* Cu1 Ho1 Si1 [No. 194]: r²SCAN volume 18.2 A^3/atom [experimental value: volume = 18.17 Å³/atom (diffraction)]
* Ba2 F12 V3 [No. 2]: r2SCAN+U volume 13.8 A^3/atom
* Tl2MgCdBr6 [R-3]: r2SCAN+rVV10 avg. Bader vol. (Tl) 32.4 Å^3, avg. Bader vol. (Mg) 5.9 Å^3, avg. Bader vol. (Cd) 16.5 Å^3, avg. Bader vol. (Br) 35.1 Å^3
* Sr3Zn3In [Cmcm]: r²SCAN ⟨q_Bader⟩(Sr) 1.26 e, ⟨q_Bader⟩(Zn) -0.89 e, ⟨q_Bader⟩(In) -1.10 e
* BaCuCrTe3 [Cmcm]: r2SCAN+rVV10 μ_0M_s 0.22 T, DOS spin polarization at EF 57 %
* Ba1 Ca2 O5 Ru1 [No. 71]: r²SCAN mean-field ordering temperature 430 K, Curie–Weiss temperature 373 K
* La1 O9 Ta3 [No. 62]: r²SCAN 2p-projected electron count per O site in the occupied bands 4.9, centre of gravity of the occupied O 2p states with respect to the top of the valence band -2.55 eV
* C2 Cs1 K2 O6 [No. 12]: r²SCAN μ_0M_s 0.058 T, DOS spin polarization at EF -100 %
* Gd3 In5 [No. 63]: r²SCAN magnetic moment 0.00 μB per atom
* Ba3Al2 [Cmmm]: r²SCAN minimum Al–Al interatomic distance 2.66 Å, Ba–Al nearest-neighbor distance 3.58 Å
* Co5 Ga1 [No. 65]: r²SCAN minimum Co–Co interatomic distance 2.41 Å, Co–Ga nearest-neighbor distance 2.47 Å
* B1 Co4 La1 [No. 191]: r²SCAN avg. Bader vol. (La) 18.8 Å^3, avg. Bader vol. (Co) 12.7 Å^3, avg. Bader vol. (B) 8.5 Å^3
* C3 Fe17 Y2 [No. 166]: r²SCAN N(EF) 0.52 per eV per atom
* KCuZrCl6 [P-31c]: r2SCAN+rVV10 effective mass of electrons 8.40 m_0
* KPu2F8 [C2/m]: r2SCAN+U 2p-projected electron count per F site in the occupied bands 5.5, F 2p-band center vs. EF (occupied states) -5.23 eV
* Y6Ge2AsSe3 [C2/m]: r2SCAN+rVV10 intraband plasma frequency 3.19 eV, rms Fermi velocity ⟨v_F²⟩^(1/2) 7.37 ×10⁵ m/s, λ × ρ0 36.8 ×10⁻¹⁶ Ω m², minimum plasma frequency 2.72 eV, largest intraband plasma frequency 3.50 eV, resistivity × MFP along the best axis 31.8 ×10⁻¹⁶ Ω m²
* Mg5 Pt6 Sb1 [No. 71]: r²SCAN σ_abs/V for a small spherical nanoparticle in water at λ = 400–700 nm 18 μm²/μm³, σ_abs/V for a small spherical nanoparticle in water at λ = 700–1350 nm 4.7 μm²/μm³
* Al2 Cu3 Pt3 [No. 47]: r²SCAN ε′(633 nm) -8.2, dielectric loss factor ε″ at 633 nm wavelength 19
* La2 Mg6 Y1 [No. 191]: r²SCAN volume 27.8 A^3/atom
* Ta1 Ti3 Zn2 [No. 47]: r²SCAN N(EF) 0.74 per eV per atom
* S9 Sc4 Y2 [No. 165]: r²SCAN shear elastic modulus 33.9 GPa, Young's modulus E 89.6 GPa, Poisson's ratio ν 0.32, density 3.17 g cm⁻³, bulk modulus B 82.4 GPa, AU 0.16
* Br2 Hf1 I4 Tl2 [No. 12]: r2SCAN+rVV10 Hf–Br nearest-neighbor distance 2.58 Å, Hf–I nearest-neighbor distance 2.85 Å, Tl–Br nearest-neighbor distance 3.39 Å
* KSrF3 [Pnma]: r²SCAN energy above the convex hull 63 meV/atom, cohesion energy 4.71 eV per atom, density 3.23 g cm⁻³
* Li4CrSnO6 [C2]: r2SCAN+U effective mass of electrons 12.00 m_0
* Co3 Ir1 Zr4 [No. 47]: r²SCAN μ_0M_s 0.32 T, DOS spin polarization at EF 54 %
* Cd6 O8 Rh1 [No. 225]: r²SCAN avg. Bader vol. (Cd) 14.5 Å^3, avg. Bader vol. (Rh) 10.7 Å^3, avg. Bader vol. (O) 12.8 Å^3
* B1 Br12 Ce7 [No. 148]: r2SCAN+U avg. Bader vol. (Ce) 23.5 Å^3, avg. Bader vol. (B) 25.0 Å^3, avg. Bader vol. (Br) 40.5 Å^3
* Sn4 V1 Zn1 [No. 124]: r2SCAN+SOC MCA constant -0.28 MJ/m³, magnetic anisotropy ΔE -0.23 meV per magnetic atom
* BaV2O6 [P-31m]: r²SCAN shear elastic modulus 30.4 GPa, Young's modulus E 82.6 GPa, Poisson's ratio ν 0.36, density 4.54 g cm⁻³, bulk modulus B 85.0 GPa, AU 6.2 [experimental value: BaV2O6 (C222): bulk modulus = 50 GPa (powder X-ray diffraction in a diamond anvil cell below 4 GPa)]
* LiMnIO6 [P312]: HSE06 theoretical band-gap energy 3.95 eV
* ScSi [Cmcm]: r²SCAN 450 nm reflectance 45 %, 550 nm reflectance 44 %, 633 nm reflectance 42 %, 650 nm reflectance 42 %
* Bi1 Fe1 O4 [No. 88]: HSE06 max. abs. magnetic moment per Fe atom (within atomic spheres) 3.88 μ_B